Calculated properties

DFT (PBEsol) run on Heusler HfPd2Sn, +0.8% biaxial strain parallel to (001) finished: lowest optical phonon at the zone centre (negative if imaginary) = 90.84 cm⁻¹
ωB97X run on GaAl2N3 [I4/mmm, tetragonal], -1.6% biaxial strain parallel to (001) finished: calculated band gap = 8.96 eV [measured: GaAl2N3 (alloy, P63mc): band gap 4.87 eV (film, optical transmittance and reflectance)]